r2SCAN gives orthorhombic BeZn3SeTe3 (space group No. 25) a static dielectric constant κ of 10.2. HSE06 gives tetragonal intermetallic Ti2PdNi3Al2 (space group No. 115) (remark: without LO-TO splitting) a maximum zone-center phonon frequency (no LO-TO splitting) of 338 1/cm. r2SCAN predicts that orthorhombic HfTi2GeO8 (space group No. 47) has a formation energy of -2.99 eV atom⁻¹. HSE12 predicts that tetragonal Ti6Ru2CoNiCu2 (space group No. 107) has an average DOS within approximately ±0.4 eV of the Fermi level of 0.511 states/eV per atom. rMGGAC gives InB3P2Sb2 (space group P3m1) a computed VBM–CBM gap of 0.00 eV. LDA predicts that tetragonal intermetallic PtAl4 (space group No. 139) has a formation energy of -0.39 eV atom⁻¹. HSE06 gives CaVZnF6 (space group P312) (+3.6% biaxial strain in the (0001) plane, other dimensions held) a maximum atom-resolved spin moment of 2.482 μ_B, a strain energy per atom of 19.48 meV per atom and a mean in-plane stress σ_∥ (positive = tensile) of 5.997 GPa. PBEsol gives hexagonal scandium silver oxide ScAgO2 (space group No. 194) (remark: without LO-TO splitting) a maximum zone-center phonon frequency (no LO-TO splitting) of 672 1/cm. SevenNet-l3i5 (machine-learned potential) predicts that tetragonal barium palladium indium silicide BaPdInSi2 (space group No. 107) has a G_VRH of 20.75 GPa, a Young's modulus (Voigt–Reuss–Hill average) of 55.95 GPa, a second-order elastic constant C11 of 92.58 GPa, a second-order elastic constant C12 of 41.38 GPa, a second-order elastic constant C13 of 50.76 GPa and a second-order elastic constant C33 of 81.30 GPa. Experiment gives Cu2ZnSnS4 (I-42m) a thermal conductivity of 3 W/(m K) (300 K, measured total conductivity of a poor electrical conductor). PBEsol predicts that Cu2ZnSnS4 (space group I-42m) has a min. optical phonon freq. at Γ (imag. as negative) of 73.30 1/cm, a mean phonon thermal conductivity κ_ph at a temperature of 300 K of 13.24 W/m·K, a lattice thermal conductivity perpendicular to the c axis at 300 K of 13.73 W/m·K, a lattice thermal conductivity κ_L along c at 300 K of 12.27 W/m·K and an average lattice thermal conductivity of the isotopically pure crystal at 300 K of 13.54 W/m·K. HSE06 predicts that Ta2GaC MAX phase (uniaxial strain ∥ [1-100]: +1.2%) has a min. optical phonon freq. at Γ (imag. as negative) of 64.00 1/cm. HSE06+D3(BJ) gives trigonal SnMo3S5Te3 (space group No. 156) a bulk modulus B_0 of 53 GPa. PBEsol gives Rh10SnPb (space group C2/m) (+2% uniaxial strain along [100]) an average DOS within approximately ±0.4 eV of the Fermi level of 1.250 states/eV per atom, a strain energy per atom of 3.968 meV per atom and a σ_uniaxial (tensile > 0) of 4.191 GPa. r²SCAN+SOC predicts that Ti2VPd3Ge3 (space group Amm2) (remark: not the ground state; doubtful) has an atomic volume of 15.2 A^3/atom. r²SCAN+D3(BJ)-ATM gives Li6AsO5I (space group F-43m) an atomic volume of 11.8 A^3/atom. Experiment gives unstrained CaO (NaCl structure, Fm-3m) a smallest direct gap of 6.88 eV (2 K, at X). MS2 gives the calcium oxide CaO (sheared by +3% between the [110] and [001] axes) a computed smallest direct gap of 4.362 eV. r2SCAN predicts that trigonal sodium indium tin fluoride NaInSnF6 (space group No. 149) ((0001) in-plane biaxial strain of +1%) has a computed smallest direct gap of 3.533 eV. PBEsol predicts that monoclinic In2Al2N3P (space group No. 5) has a formation energy of -0.54 eV atom⁻¹. SG4 predicts that hexagonal intermetallic Ni3InSn2 (space group No. 191) has a min. optical phonon freq. at Γ (imag. as negative) of 82.46 1/cm. SevenNet-l3i5 (machine-learned potential) gives tetragonal scandium tantalum oxide ScTaO4 (space group No. 119) a min. optical phonon freq. at Γ (imag. as negative) of 108.5 1/cm. PBEsol+D3(BJ) gives triclinic ordered AgTe0.25S1.75 (space group No. 1) an electron band mass of 0.47 mₑ. PBEsol gives orthorhombic cesium rubidium gold fluoride CsRbAu2F8 (space group No. 44) an atomic volume of 18.3 A^3/atom. LDA predicts that the gallium nitride GaN ((11-20) in-plane biaxial strain of +3%) has a strain energy per atom of 24.96 meV per atom and a mean in-plane stress σ_∥ (positive = tensile) of 11.55 GPa. PET-OMat-S (machine-learned potential) gives Cs2ThIBr5 (space group Cm) a highest phonon frequency at q = 0 for the cell used in the calculation of 176.4 1/cm and a mixing energy relative to Cs2ThI6 and Cs2ThBr6 in the P-3m1 structure of 2.055 meV per atom. LDA predicts that hexagonal Ca3Sr3As4P2 (space group No. 189) (in the unit cell of Ba3Sr3As4P2) has an average DOS within approximately ±0.4 eV of the Fermi level of 0.152 states/eV per atom. PBEsol on HSE06 bands + spin-orbit coupling predicts that tetragonal ordered Si0.5Ge0.5 (space group No. 115) (remark: doubtful) has a directionally averaged electron mobility at 300 K of 1028 cm² V⁻¹ s⁻¹, a μ_e in the basal plane at 300 K of 1355 cm² V⁻¹ s⁻¹, a c-axis electron mobility μ_n (300 K) of 373.0 cm² V⁻¹ s⁻¹, a μ_e along the stress axis at 300 K of 1355 cm² V⁻¹ s⁻¹, a μ_n (⊥ stress, avg., 300 K) of 864.0 cm² V⁻¹ s⁻¹ and a hole mobility μ_h at 300 K (averaged over directions) of 1406 cm² V⁻¹ s⁻¹. AM05 predicts that BeMg3Te4 (space group Cm) has a m_h* (harmonic average over directions) of 0.406 mₑ. PET-OMAD-S (machine-learned potential) predicts that Zn3Mg3Se5Te (space group P3m1) has a formation energy of -0.84 eV atom⁻¹. optPBE-vdW gives rhombohedral BSiPN4 (space group No. 146) ((10-10) in-plane biaxial strain of +4.5%) a computed smallest direct gap of 4.203 eV. r2SCAN predicts that MgIrZn (space group Imma) has a formation energy of -0.38 eV atom⁻¹. PBEsol gives tetragonal Na2HgSiTe4 (space group No. 121) a min. optical phonon freq. at Γ (imag. as negative) of 23.09 1/cm. PBEsol gives SnHf2SiO8 (space group P2/m) a min. optical phonon freq. at Γ (imag. as negative) of -149.8 1/cm, a relative permittivity ε_r (electronic contribution, averaged over directions) of 4.491 and a static refractive index n(0) averaged over directions of 2.119.